| Formula | Symmetry | Theory | Remark | E_form [eV per atom] | observed |
|---|---|---|---|---|---|
| Hf2CuSb3 | P-4m2 | PET-OMat-S (machine-learned potential) | - | -0.33 | - |
| D019 Al3La | - | MS2 | doubtful: it includes the strain energy of another functional's geometry | -0.47 | formation enthalpy -0.456 eV/atom (powder, direct calorimetry) |
| Al2ZnAgSr | Imm2 | PET-MAD-S 1.6 (machine-learned potential) | - | -0.27 | - |
| CrP4 | Immm | PET-OMat-S (machine-learned potential) | - | 0.10 | - |
| ordered SrTe0.2S0.6Se0.2 | Cm | DFT-PBEsol | - | -2.06 | - |
| ZnAuPt | I4mm | hybrid DFT (HSE06) | - | -0.37 | - |
| W2TiCN2 | Amm2 | DFT (r2SCAN) | - | -0.62 | - |
| LiRbTeO4 | I-4 | DFT-PBEsol | - | -1.47 | - |